Crystal  Space group  Case  Method  Remark  V/N [Å^3/atom]  measured
indium(III) sulfide  R3̄m  +2% [11̄00] uniaxial strain  DFT-LDA  -  21.4  unstrained In2S3 (R-3c): volume = 21.83 Å³/atom (diffraction)
WSbI  P6̄m2  -  rev-vdW-DF2  -  24.2  -
Ca₃AsPO₈  R3m  -  GGA-PBEsol  -  12.0  -
ordered Zn₀.₇₅Hg₀.₂₅Se  R3m  -  Stillinger-Weber (force field)  -  24.0  -
cubic strontium fluoride  -  -  PBE+D3  -  16.6  volume = 15.54 Å³/atom (diffraction)
Zr₄SSe₆Te  P3m1  -  GFN1-xTB (tight binding)  doubtful: it relaxed to a cell whose proportions differ from the given one's by over 8%  24.4  -
Ru₃Ir₂Co  P3̄m1  -0.75% [0001] uniaxial strain  PET-OMat-S (machine-learned potential)  -  13.6  -
PtNiSi2  Pmn21  +1.6% biaxial strain in the (100) plane  SevenNet-l3i5 (machine-learned potential)  -  13.9  -
ScInN2  Imma  -  GGA-PBEsol  -  11.9  -
Sr₄Fe₄O₁₁  Cmmm  -3% [001] uniaxial strain  MACE-MPA-0 (machine-learned potential)  -  12.6  unstrained Sr4Fe4O11 (Cmmm): volume = 12.17 Å³/atom (diffraction)
SnSi3O8  C2/m  -  rigid-ion Morse (force field)  -  9.2  -
ordered AlP₀.₅Sb₀.₅  R3̄m  -  revPBE+D3(BJ)  -  18.5  -
ordered WS₁.₅Se₀.₅  P3̄m1  -  GFN1-xTB (tight binding)  -  17.4  -
Sn₆SSe₃Te₂  C2/m  -  r²SCAN  -  28.5  -
Sc5Ga2N7  R-3m  +1% biaxial strain in the (0001) plane  GGA-PBE  -  11.2  -
GaAlNAs  R3m  +0.5% [0001] uniaxial strain  PET-MAD-S 1.6 (machine-learned potential)  -  16.1  -
TaSe₄  P4/mcc  -  PET-OMAD-S (machine-learned potential)  -  22.0  -
Zr₂InC MAX phase  P6₃/mmc  +2% (0001) biaxial strain  GGA-PBEsol  -  18.5  -
Cs₂RbI₃  I4/mmm  -  SevenNet-l3i5 (machine-learned potential)  -  57.9  -
B2 YRh  Pm-3m  -  r²SCAN  -  20.0  volume = 19.77 Å³/atom (diffraction)
ordered MoS₁.₅Se₀.₅  P3m1  +0.5% [112̄0] uniaxial strain  GFN1-xTB (tight binding)  doubtful: it relaxed to a cell whose proportions differ from the given one's by over 8%  18.5  -
HgCdS2  P63mc  -  WC  -  25.2  -
Ta2W2Mo  I4mm  -  GGA-PBE  -  16.8  -
Hf₅S₆Se₂Te₂  Cm  -1% [100] uniaxial strain  PBE+D3(BJ)  -  23.9  -
InGaN2  P3m1  -2.4% biaxial strain in the (0001) plane  MACE-MPA-0 (machine-learned potential)  -  13.4  -
sodium hexafluoroindate  Fm3̄m  -  PET-OMat-S (machine-learned potential)  -  15.7  -
MoRu  P3̄m1  -  r²SCAN  -  14.7  -
ZnAl2Se4  I-4  -2% uniaxial strain along [001]  r²SCAN  -  24.1  unstrained ZnAl2Se4 (I-4): volume = 23.58 Å³/atom (diffraction)
FeAl₄O₇  Cmcm  -  PBE+U  -  11.8  -
ordered Sn₀.₅Ge₀.₅  P6₃mc  -  RPBE  -  30.8  -
Pb₂HgSeTe₂  I4mm  -  r²SCAN  -  31.5  -
La₂LuAl₃O₉  Cmmm  under 7.5 GPa pressure  GGA-PBE  -  10.3  -